Calculated properties

cobalt metaborate in C2/c, collinear uudd ordering / DFT (LDA) / largest single-site spin moment (m<sub>max</sub>): 2.478 μ_B / energy relative to the state initialized with parallel spins: 182.0 meV per Co atom
Zr2TiVS8 in P-3m1, at 4 GPa / r2SCAN+D3(BJ)+SOC / largest single-site spin moment (m<sub>max</sub>): 1.289 μ_B / largest orbital moment magnitude on any atom: 0.016 μ_B
Nb<sub>2</sub>MoReSe<sub>8</sub> in P3m1, at the lattice parameters of Nb<sub>2</sub>MoReS<sub>8</sub> / DFT-HSE06 / largest single-site spin moment (m<sub>max</sub>): 0.592 μ_B
CrMnSb<sub>2</sub>O<sub>8</sub> in Cmmm / HSEsol / largest single-site spin moment (m<sub>max</sub>): 3.763 μ_B
Ba<sub>3</sub>FeTa<sub>2</sub>O<sub>9</sub> in P-3m1 / DFT-r2SCAN / largest single-site spin moment (m<sub>max</sub>): 3.678 μ_B
Ag2Cr3TaS8 in R-3m, spins parallel / DFT-PBEsol / largest single-site spin moment (m<sub>max</sub>): 2.806 μ_B / average DOS within approximately ±0.4 eV of the Fermi level: 0.278 states/eV per atom / spin polarization ratio near the Fermi energy: 46.18 %
Mn<sub>2</sub>CrSe<sub>6</sub> in C2/m / DFT-HSE06 / largest single-site spin moment (m<sub>max</sub>): 3.646 μ_B
LaNi7O12 in Im-3 / DFT-r2SCAN / largest single-site spin moment (m<sub>max</sub>): 0.968 μ_B
Mg6MnO8 in Fm-3m, -0.5% uniaxial strain along [001] / DFT-r2SCAN / largest single-site spin moment (m<sub>max</sub>): 2.658 μ_B
ZnNiO<sub>2</sub> in Pmmm / TASK / largest single-site spin moment (m<sub>max</sub>): 1.586 μ_B
CsYMnCl6 in P312 / BLYP / largest single-site spin moment (m<sub>max</sub>): 4.489 μ_B
Mn<sub>4</sub>SnSb<sub>3</sub> in P-6m2, 120° spin spiral / DFT-PBEsol / largest single-site spin moment (m<sub>max</sub>): 2.612 μ_B
C<sub>14</sub>H<sub>12</sub>CoN<sub>2</sub>O<sub>10</sub> in P-1, pressurized to 8 GPa / LDA+U / largest single-site spin moment (m<sub>max</sub>): 0.000 μ_B
Sr2NiO4 in Fd-3m / DFT-HSE06 / largest single-site spin moment (m<sub>max</sub>): 2.063 μ_B
ordered V<sub>2</sub>NbMo<sub>0.5</sub>W<sub>0.5</sub>Se<sub>8</sub> in Amm2 / DFT-HSE06 / largest single-site spin moment (m<sub>max</sub>): 1.357 μ_B
La<sub>2</sub>MnZnAs<sub>2</sub>S<sub>2</sub> in P-4m2 / DFT-r2SCAN / largest single-site spin moment (m<sub>max</sub>): 4.035 μ_B
LiMnAu<sub>2</sub> in Fm-3m, parallel (FM) spin order / WC / largest single-site spin moment (m<sub>max</sub>): 3.888 μ_B
Pb3NiO4 in R-3c / DFT-r2SCAN / largest single-site spin moment (m<sub>max</sub>): 1.386 μ_B
C<sub>10</sub>H<sub>24</sub>N<sub>2</sub>NiO<sub>6</sub> in C2 / SCAN / largest single-site spin moment (m<sub>max</sub>): 1.682 μ_B
Pb<sub>2</sub>NiF<sub>6</sub> in P-3m1, at the lattice parameters of Ba<sub>2</sub>NiF<sub>6</sub> / DFT-r2SCAN / largest single-site spin moment (m<sub>max</sub>): 1.739 μ_B
barium iron niobate in P4/mmm, P4/mmm ordered phase, 67% dissimilar pairs / mBEEF / largest single-site spin moment (m<sub>max</sub>): 4.139 μ_B
CoSnF6 in R-3 / vdW-DF-cx / largest single-site spin moment (m<sub>max</sub>): 2.677 μ_B
Ge2MnSe4 in C2/m, spins parallel / rev-vdW-DF2 / largest single-site spin moment (m<sub>max</sub>): 2.781 μ_B / average DOS within approximately ±0.4 eV of the Fermi level: 0.451 states/eV per atom / spin polarization ratio near the Fermi energy: -20.94 %
NaAc<sub>2</sub>FeO<sub>6</sub> in Fm-3m / BEEF-vdW (remark: not the ground state) / largest single-site spin moment (m<sub>max</sub>): 2.404 μ_B
CsAuMnTe<sub>2</sub> in Cmme, parallel (FM) spin order / SOGGA11 / largest single-site spin moment (m<sub>max</sub>): 4.253 μ_B
Ba<sub>2</sub>MnAl<sub>2</sub>O<sub>6</sub> in R-3m / DFT-HSE06 / largest single-site spin moment (m<sub>max</sub>): 4.549 μ_B
C<sub>14</sub>H<sub>22</sub>CuN<sub>4</sub> in P-1, pressurized to 0.5 GPa / M06-SX / largest single-site spin moment (m<sub>max</sub>): 0.688 μ_B
AuFeIBr<sub>3</sub> in P1 / rev-vdW-DF2 / largest single-site spin moment (m<sub>max</sub>): 3.505 μ_B
ZnMoF<sub>6</sub> in P4/mmm, P4/mmm ordered phase, 67% dissimilar pairs / TASK / largest single-site spin moment (m<sub>max</sub>): 1.815 μ_B
BiFeO3 in P4mm, +1.2% uniaxial strain along [110] / r2SCAN+rVV10 / largest single-site spin moment (m<sub>max</sub>): 3.938 μ_B / strain-induced change in total energy: 1.094 meV atom⁻¹ / tension-positive uniaxial stress: 2.365 GPa [lab value: unstrained BiFeO3 (R3c): ordered moment 3.75 μB (for Fe)]
RbMnP in P4/nmm / DFT-HSE06 (remark: doubtful: this method may have relaxed the cell to another structure than the given one) / largest single-site spin moment (m<sub>max</sub>): 3.879 μ_B [lab value: ordered moment 3.87 μB (powder, for Mn, 12.5 K, neutron diffraction)]
Sr<sub>2</sub>RuMnO<sub>6</sub> in P4/mbm / DFT-HSE06 / largest single-site spin moment (m<sub>max</sub>): 3.496 μ_B